Simulation summary

Sc2Ge2Se5, two-dimensional (2D) nanosheet; DFT-PBE; average electron effective mass: 0.18 mₑ
ReMoS4 (No. 187); rev-vdW-DF2; density: 6.426 g/cm^3; average nearest-neighbor distance ⟨dNN⟩: 2.408 Å; lattice constant a: 3.176 Å; c: 12.14 Å; average S-site bond length (3 nearest neighbors): 2.408 Å
SnGeSi2O8 (No. 44), (001) plane strained biaxially by +2%, remaining dimensions unchanged; DFT-PBEsol; average electron effective mass: 0.28 mₑ
MnNi4B2Si (I4/mcm); DFT-PBE; net magnetic moment μ: 0.32 Bohr magnetons per atom
BiSbO4 (No. 65); SevenNet-l3i5 (machine-learned potential); bulk modulus K: 139 GPa
VCoSi (F-43m); DFT-PBEsol; density: 5.900 g/cm^3; average nearest-neighbor distance ⟨dNN⟩: 2.328 Å; lattice constant a: 5.375 Å; average Co-site bond length (8 nearest neighbors): 2.328 Å
Ti5Te4 (I4/m), at 4 GPa; DFT-PBE; calculated band gap: 0.00 eV
SnZrPb2O6 (No. 87), at 8 gigapascals; DFT-PBEsol; calculated smallest direct gap: 2.322 eV
SiC (No. 194), at 2 gigapascals; rev-vdW-DF2; ΔV/V: -5.427 %
ZrMg2GeO6 (No. 146); SevenNet-0 (machine-learned potential); minimum optical phonon frequency ω_min at the Γ point (imaginary modes negative): 156.9 1/cm
ZrTiO4 (No. 166), at 3 gigapascals; LAK; average electron effective mass: 1.11 mₑ
B2 RhZr; optB88-vdW; V/N: 17.8 Å^3/atom; vs measured: volume = 17.24 Å³/atom (diffraction)
HgBe3S2Se2 (Pmm2); HSE06@PBE; calculated smallest direct gap: 2.410 eV
MoSeTe (No. 187), (0001) plane strained biaxially by -3%, remaining dimensions unchanged; DFT (LDA) (remark: without LO-TO splitting); top zone-centre optical mode: 349 1/cm
CdS (No. 186), at the lattice parameters of CdSe; HSE06@PBE; calculated band gap: 1.75 eV; vs measured: unstrained CdS (wurtzite, P63mc): band gap = 2.42 eV (at Γ)
rock salt ScN; DFT-PBEsol; GH: 167.0 GPa; VRH-averaged elastic modulus E: 397.5 GPa; second-order elastic constant C11: 428.6 GPa; second-order elastic constant C12: 106.4 GPa; second-order elastic constant C44: 171.0 GPa; ν (Hill average): 0.190